DFT results

HfNTi (space group Cmmm) was studied in DFT (r2SCAN), where its unscreened intraband plasma energy equals 3.81 eV, its lowest bare plasma energy over all polarisations equals 2.90 eV, its energy of the lowest plasmon mode equals 14.92 eV, its solar absorptance αs (opaque) equals 48 %, its visible light transmittance of a 10 nm film equals 28 % and its spectral extent of optical hyperbolicity equals 0.00 eV.
AlAu3 (space group C2/m) was studied in DFT (r2SCAN), where its absorption cross section per particle volume (C_abs/V) for a small sphere immersed in water, 400 to 700 nm equals 19 μm²/μm³ and its absorption cross section per particle volume (C_abs/V) for a small sphere immersed in water, 700 to 1350 nm equals 3.0 μm²/μm³.
Within r2SCAN+rVV10, Cs3InO3 (space group C2/m) is found to have a per-atom electron population of the occupied Cs(5p) states of 5.9, a centre of gravity of the occupied Cs 5p states with respect to the top of the valence band of -7.72 eV, a per-atom electron population of the occupied In(5s) states of 0.7, a centre of gravity of the occupied In 5s states with respect to the top of the valence band of -4.25 eV, a per-atom electron population of the occupied In(5p) states of 0.9 and a centre of gravity of the occupied In 5p states with respect to the top of the valence band of -1.95 eV.
Experiment gives SiSe2 (phase not stated) a band gap of 2.4 eV. Within GW (G₀W₀@r2SCAN), orthorhombic SiSe2 (space group Ibam) is found to have a calculated band-gap energy of 3.5 eV.
Within DFT (r2SCAN), Au3Cu2Ti (space group P4/mmm) is found to have a spectral reflectance R(λ) at 450 nm of 55 %, a spectral reflectance R(λ) at 550 nm of 56 %, a spectral reflectance R(λ) at 633 nm of 60 % and a spectral reflectance R(λ) at 650 nm of 62 %.
As measured, BaCrO4 (Pnma) has a volume of 15.38 Å³/atom (diffraction). Within DFT (r2SCAN), BaCrO4 (space group Cmcm) is found to have a mean atomic volume of 18 A^3/atom.
BrClCs2F8 (space group Immm) was studied in DFT (r2SCAN), where its principal component of the electric field gradient at the cesium site equals -4.09 ×10²¹ V/m², its EFG asymmetry parameter η at the Cs site equals 0.69, its Cs quadrupolar coupling magnitude equals 0.339 MHz, its maximum cesium nuclear quadrupole resonance (NQR) frequency equals 0.069 MHz, its principal component of the electric field gradient at the bromine site equals -156 ×10²¹ V/m² and its EFG asymmetry parameter η at the Br site equals 0.01.
Within DFT (r2SCAN), Ga2LaRh (space group Cmmm) is found to have an interband contribution to ε2 at 3 eV of 9.6 and an interband contribution to ε2 at 5 eV of 8.1.